Computed values

crystal & space group & observed & theory & result \\
\hline
Kr & #194 & Kr (Fm-3m): band gap = 11.59 eV & r2SCAN+D3(BJ) & theoretical smallest valence-to-conduction band gap at the same k-point 8.045 eV \\
LaH2Cl & R-3m & - & HSE06+D3(BJ) & theoretical smallest valence-to-conduction band gap at the same k-point 3.529 eV; directional harmonic mean hole mass ⟨1/m$_h$*⟩⁻¹ 0.421 mₑ \\